{"compound": "monoclinic NiMgP₂O₇", "space_group": "Cc", "method": "r2SCAN+U", "ΔH_f [eV/atom]": -2.5}
{"compound": "monoclinic In₂Se₃", "space_group": "Cc", "method": "r2SCAN+rVV10", "bulk modulus B_0 [GPa]": 33, "observed": "In2Se3 (beta' (monoclinic, layered), C2/m): bulk modulus 41.7 GPa (powder, synchrotron XRD in diamond anvil cell)"}